DFT results

| formula | symmetry | case | theory | remark | result | measured |
|---|---|---|---|---|---|---|
| monoclinic Ti₂NbVO₈ | Cm | - | PET-OMat-S+D3(BJ) (machine-learned potential) | - | GH 50.56 GPa; Hill Young's modulus EH 137.8 GPa | - |
| rutile SnO₂ | P4₂/mnm | - | rigid-ion Morse (force field) | - | GH 116.7 GPa; Hill Young's modulus EH 296.1 GPa; elastic tensor component C11 302.1 GPa; elastic tensor component C12 188.0 GPa; elastic tensor component C13 131.4 GPa; elastic tensor component C33 421.6 GPa | shear modulus = 101 GPa (single crystal, Voigt-Reuss-Hill average of ultrasonic elastic constants), Young's modulus = 263 GPa (298 K), C11 = 262 GPa (single crystal, ultrasonic pulse superposition), C12 = 177.2 GPa (cassiterite (rutile structure), 298 K), C13 = 155.5 GPa (cassiterite (rutile structure), 298 K), C33 = 449.6 GPa (single crystal) |
| CdI2-type HfSe₂ | - | - | rev-vdW-DF2 | - | GH 24.39 GPa; Hill Young's modulus EH 59.51 GPa; elastic tensor component C11 121.7 GPa; elastic tensor component C12 24.49 GPa; elastic tensor component C13 9.57 GPa | - |
| hexagonal Th₂PtAu₃ | P6̄m2 | - | MACE-MPA-0 (machine-learned potential) | - | GH 10.21 GPa; Hill Young's modulus EH 29.71 GPa; elastic tensor component C11 166.8 GPa; elastic tensor component C12 159.5 GPa; elastic tensor component C13 80.47 GPa; elastic tensor component C33 109.5 GPa | - |
| tetragonal ordered In₀.₅Ga₀.₅S | P4/mmm | - | PET-OMAD-S (machine-learned potential) | - | GH 22.12 GPa; Hill Young's modulus EH 59.74 GPa; elastic tensor component C11 95.55 GPa; elastic tensor component C12 52.74 GPa; elastic tensor component C13 50.13 GPa; elastic tensor component C33 102.1 GPa | - |
| monoclinic BiTaCl₈ | P2 | - | PBE+D3(BJ) | - | GH 4.39 GPa; Hill Young's modulus EH 11.42 GPa; polycrystalline Poisson's ratio ν (Hill average) 0.300 | - |
| monoclinic ordered Mg₀.₂Hg₀.₆Zn₀.₂Te | Cm | - | SevenNet-l3i5 (machine-learned potential) | - | GH 13.29 GPa; Hill Young's modulus EH 35.48 GPa; polycrystalline Poisson's ratio ν (Hill average) 0.334; polycrystalline longitudinal sound velocity 2.907 km/s; transverse wave speed cT in a polycrystalline solid 1.450 km/s; Debye temperature from elastic wave velocities 148.2 K | - |
| cubic TiGe | F4̄3m | using the SnGe cell parameters | PBE | - | GH 6.28 GPa; Hill Young's modulus EH 17.48 GPa; elastic tensor component C11 33.67 GPa; elastic tensor component C12 23.87 GPa; elastic tensor component C44 7.41 GPa | - |
| cubic ZrO₂ | - | - | MACE-MPA-0 (machine-learned potential) | - | GH 81.95 GPa; Hill Young's modulus EH 219.9 GPa; elastic tensor component C11 509.4 GPa; elastic tensor component C12 91.98 GPa; elastic tensor component C44 38.58 GPa; polycrystalline Poisson's ratio ν (Hill average) 0.342 | Young's modulus = 200 GPa (cubic, ceramic, 293 K), C11 = 410 GPa (cubic, single crystal), C12 = 110 GPa (cubic, single crystal, Y2O3-stabilised, 4-20 wt% Y2O3), C44 = 60 GPa (cubic, single crystal, Y2O3-stabilised, 4-20 wt% Y2O3), Poisson's ratio = 0.31 (cubic, 298 K); ZrO2 (monoclinic, P21/c): shear modulus = 96 GPa (polycrystal, 298 K) |
| trigonal Y₃Sc₂InAs₆ | P3m1 | - | PET-OMAD-S (machine-learned potential) | - | GH 40.82 GPa; Hill Young's modulus EH 104.4 GPa; elastic tensor component C11 136.5 GPa; elastic tensor component C12 46.37 GPa; elastic tensor component C13 55.08 GPa; elastic tensor component C33 121.3 GPa | - |
| trigonal ordered In₀.₅Al₀.₅Bi | P3m1 | using the InAlSb₂ cell parameters | PET-OMAD-S (machine-learned potential) | - | GH 13.23 GPa; Hill Young's modulus EH 36.80 GPa; elastic tensor component C11 72.65 GPa; elastic tensor component C12 52.04 GPa; elastic tensor component C13 41.66 GPa; elastic tensor component C33 91.48 GPa | - |
| orthorhombic NaLaTi₂O₆ | Pmm2 | - | MACE-MPA-0 (machine-learned potential) | - | GH 72.17 GPa; Hill Young's modulus EH 185.5 GPa; polycrystalline Poisson's ratio ν (Hill average) 0.285; polycrystalline longitudinal sound velocity 7.002 km/s; transverse wave speed cT in a polycrystalline solid 3.839 km/s; Debye temperature from elastic wave velocities 556.7 K | - |
| Co3NiHf4 | Im-3m | - | PET-OMat-S (machine-learned potential) | - | GH 45.58 GPa; Hill Young's modulus EH 123.9 GPa; elastic tensor component C11 200.2 GPa; elastic tensor component C12 119.8 GPa; elastic tensor component C44 49.57 GPa; polycrystalline Poisson's ratio ν (Hill average) 0.359 | - |
| tetragonal ordered Rb₁.₅K₁.₅CuO | P4̄m2 | - | AM05 | - | GH 12.41 GPa; Hill Young's modulus EH 30.90 GPa; elastic tensor component C11 42.08 GPa; elastic tensor component C12 9.98 GPa; elastic tensor component C13 8.98 GPa | - |
| rock salt GeSe | Fm3̄m | - | LDA | - | GH 53.78 GPa; Hill Young's modulus EH 128.5 GPa; elastic tensor component C11 196.0 GPa; elastic tensor component C12 7.22 GPa; elastic tensor component C44 36.22 GPa; polycrystalline Poisson's ratio ν (Hill average) 0.195 | - |
| orthorhombic RhCo₃ | Pmm2 | - | MACE-MPA-0 (machine-learned potential) | - | GH 97.49 GPa; Hill Young's modulus EH 253.2 GPa; polycrystalline Poisson's ratio ν (Hill average) 0.299; polycrystalline longitudinal sound velocity 5.903 km/s; transverse wave speed cT in a polycrystalline solid 3.163 km/s; Debye temperature from elastic wave velocities 460.4 K | - |
| tetragonal BaSnO₂ | P4mm | - | rev-vdW-DF2 | - | GH 25.74 GPa; Hill Young's modulus EH 67.00 GPa; elastic tensor component C11 98.36 GPa; elastic tensor component C12 83.24 GPa; elastic tensor component C13 46.23 GPa | - |
| trigonal Se | P3₁21 | - | r²SCAN | doubtful: it relaxed to a cell whose proportions differ from the given one's by over 8% | GH 7.79 GPa; Hill Young's modulus EH 19.77 GPa; elastic tensor component C11 13.58 GPa; elastic tensor component C12 5.45 GPa; elastic tensor component C13 13.96 GPa | shear modulus = 6.46 GPa (gray), Young's modulus = 23.4 GPa (hexagonal, isotropic average from single-crystal elastic constants, ultrasonics), C11 = 18.7 GPa (hexagonal, single crystal, 300 K), C12 = 7.3 GPa (trigonal, single crystal, 298 K), C13 = 26.2 GPa (hexagonal, single crystal, 300 K) |
| tetragonal MnFe₃PdNi₃ | P4mm | - | PET-OMat-S (machine-learned potential) | - | GH 73.29 GPa; Hill Young's modulus EH 193.4 GPa; elastic tensor component C11 288.4 GPa; elastic tensor component C12 65.90 GPa; elastic tensor component C13 160.4 GPa; elastic tensor component C33 284.6 GPa | - |
| rhombohedral MgSnN₂ | R3m | - | PBE+D3(BJ) | - | GH 51.88 GPa; Hill Young's modulus EH 135.2 GPa; elastic tensor component C11 212.7 GPa; elastic tensor component C12 84.71 GPa; elastic tensor component C13 54.52 GPa; elastic tensor component C33 215.6 GPa | - |
| TiVSi2 | Pmmm | - | PET-OMat-S (machine-learned potential) | - | GH 61.14 GPa; Hill Young's modulus EH 161.0 GPa; polycrystalline Poisson's ratio ν (Hill average) 0.317; polycrystalline longitudinal sound velocity 6.997 km/s; transverse wave speed cT in a polycrystalline solid 3.622 km/s; Debye temperature from elastic wave velocities 503.2 K | - |
| Hf2GeSiO8 | I-4 | - | SevenNet-l3i5 (machine-learned potential) | - | GH 90.07 GPa; Hill Young's modulus EH 238.5 GPa; elastic tensor component C11 385.8 GPa; elastic tensor component C12 183.0 GPa; elastic tensor component C13 147.5 GPa; elastic tensor component C33 318.5 GPa | - |
| orthorhombic HfZr₂Ta₅Si₄ | Cmm2 | - | MACE-MPA-0 (machine-learned potential) | - | GH 94.27 GPa; Hill Young's modulus EH 241.7 GPa; polycrystalline Poisson's ratio ν (Hill average) 0.282; polycrystalline longitudinal sound velocity 5.290 km/s; transverse wave speed cT in a polycrystalline solid 2.916 km/s; Debye temperature from elastic wave velocities 374.8 K | - |
| orthorhombic LaTiNSe₂ | I2₁2₁2₁ | - | MACE-MPA-0 (machine-learned potential) | - | GH 23.67 GPa; Hill Young's modulus EH 64.68 GPa | - |